Calculated properties

1. Bi2 Co1 Te5 [C2]: r²SCAN+rVV10 formation energy -0.2 eV per atom
2. LaCo [I41/amd]: r²SCAN formation energy 0.0 eV per atom
3. Cu2 Ge1 Ni1 P4 [I-4]: r²SCAN+rVV10 formation energy 0.0 eV per atom
4. As3 Rh4 [Pnma]: r²SCAN formation energy -0.5 eV per atom
5. O5 Ru1 V2 [P2_1/c]: HSE formation energy -2.1 eV per atom
6. Cr1 Ge1 Ti1 [I4/mmm]: r²SCAN formation energy -0.4 eV per atom
7. Ag2 Ca1 O5 Y2 [P3m1]: r²SCAN formation energy -2.6 eV per atom
8. Ge1 Y2 [Pnnm]: r²SCAN formation energy -0.7 eV per atom
9. Fe5 Pt3 [I4/mmm]: r²SCAN formation energy -0.2 eV per atom
10. Fe1 In1 Mo1 O6 [P2_1]: HSE formation energy -1.7 eV per atom
11. ordered ZnTe0.5Se0.5 [Pna2_1]: r²SCAN+rVV10 formation energy -0.7 eV per atom
12. tetradymite-type Sb2Te2S [R-3m]: rVV10 formation energy -0.2 eV per atom
13. Ge1 O6 Zr2 [P2_1/c]: r²SCAN formation energy -3.1 eV per atom
14. Fe1 Sn2 Zr1 [Pbam]: r²SCAN formation energy -0.2 eV per atom
15. Cr1 Hf1 O5 [C2/m]: r²SCAN+rVV10 formation energy -2.6 eV per atom
16. FeGa2S5 [Pnnm]: r²SCAN+rVV10 formation energy -0.6 eV per atom
17. lithium selenide [Pnma]: r²SCAN formation energy -1.4 eV per atom; vs measured: Li2Se (Fm-3m): formation enthalpy = -442.3 kJ/mol (calorimetry)
18. B3 Cr2 La2 [Cmm2]: r²SCAN formation energy -0.2 eV per atom
19. O5 Ti1 W1 [P2_1/c], ISPIN = 1: r²SCAN+rVV10 formation energy -2.8 eV per atom
20. Ca1 Si2 Sr4 [P6_3/mmc]: r²SCAN formation energy -0.3 eV per atom
21. I4 Na2 V1 [I4_1/amd]: r²SCAN+U+rVV10 formation energy -1.1 eV per atom
22. Al1 Mn12 Nb3 Sn2 Ti6 [P-3m1]: r²SCAN formation energy -0.1 eV per atom
23. Al1 F1 O2 Sr1 [P3]: r²SCAN formation energy -3.5 eV per atom
24. B4 Co1 Fe3 Y4 [Pmm2]: r²SCAN formation energy -0.1 eV per atom